At the MACE-MPA-0 (machine-learned potential) level, monoclinic InGe2 (indium germanide) (space group C2/m) shows an atomic volume of 22 Å3/atom. At the DFT (LDA) level, tetragonal NaBaAs (sodium barium arsenide) (space group P4/nmm) shows an atomic volume of 28 Å3/atom. At the SG4 level, TiNbSnC (space group P63mc) shows an atomic volume of 15 Å3/atom. According to DFT-PBEsol, MgZn4S2Se3 (space group R3m) has an atomic volume of 22 Å3/atom. At the PET-OMAD-S (machine-learned potential) level, orthorhombic HfSnO4 (hafnium tin oxide) (space group Cmmm) (-1.5% (001) biaxial strain) shows an atomic volume of 12 Å3/atom. At the PET-OMAD-S (machine-learned potential) level, Mg4Hg2Te3S3 (space group P1) shows an atomic volume of 28 Å3/atom. According to N12, orthorhombic Rh-Pd-Ag compound RhPdAg4 (space group Pmmm) has an atomic volume of 16 Å3/atom. At the r2SCAN+rVV10 level, cubic FeTaF6 (iron tantalum fluoride) (space group Fm-3m) (ε_[001] = -2%, uniaxial) shows an atomic volume of 16 Å3/atom. According to DFT-PBEsol, rhombohedral LaIrH6 (lanthanum iridium hydride) (space group R-3m) (+1.2% (11-20) biaxial strain) has an atomic volume of 9 Å3/atom. At the TM level, orthorhombic WGeSi (space group F222) shows an atomic volume of 14 Å3/atom. According to SevenNet-0 (machine-learned potential), orthorhombic RbTlAu2I4 (rubidium thallium gold iodide) (space group I222) has an atomic volume of 46 Å3/atom. According to DFT-HSE06, SrAuZnGa (space group R3m) has an atomic volume of 24 Å3/atom. At the PET-MAD-S 1.6 (machine-learned potential) level, monoclinic lutetium pyrosilicate (space group C2/m) (-3% (100) biaxial strain) shows an atomic volume of 12 Å3/atom. In the lab, unstrained Lu2Si2O7 (C2/m) shows a volume of 12.51 Å³/atom (293 K, diffraction). At the AM05 level, Sr2MgSb2 (space group Cmc21) (-1.6% uniaxial strain along [001]) shows an atomic volume of 33 Å3/atom. According to DFT-r2SCAN, gamma′-TiCo3 (+2.4% (110) biaxial strain) (remark: doubtful) has an atomic volume of 12 Å3/atom. As measured, unstrained TiCo3 (Pm-3m) has a volume of 11.38 Å³/atom (diffraction). According to DFT-HSE06, B2 ruthenium aluminide (space group Pm-3m) has an atomic volume of 13 Å3/atom. Experimentally, RuAl (Pm-3m) has a volume of 13.39 Å³/atom (diffraction). At the DFT-HSE06 level, monoclinic Sc6AlGaSi4 (scandium aluminum gallium silicide) (space group C2/m) (-0.8% (001) biaxial strain) shows an atomic volume of 18 Å3/atom. At the OFR2 level, tetragonal AlGaTe2 (aluminum gallium telluride) (space group P4/mmm) shows an atomic volume of 24 Å3/atom. According to r2SCAN+D3(BJ)+SOC, orthorhombic SnSTe (space group I212121) has an atomic volume of 34 Å3/atom. At the DFT-PBEsol level, monoclinic palladium diphosphide (space group C2/c) shows an atomic volume of 16 Å3/atom. At the DFT-r2SCAN level, ZnO2 (space group Pa-3) shows an atomic volume of 10 Å3/atom. According to DFT-HSE06, orthorhombic indium niobate (space group Cmmm) has an atomic volume of 12 Å3/atom. In experiments on InNbO4 (P2/c), the volume is 11.96 Å³/atom (diffraction). At the PET-OMat-S+D3(BJ) (machine-learned potential) level, tetragonal KCd2AlS4 (potassium cadmium aluminum sulfide) (space group I-42m) shows an atomic volume of 24 Å3/atom. According to DFT (LDA), tetragonal KNa2SbO4 (space group I-42m) has an atomic volume of 15 Å3/atom.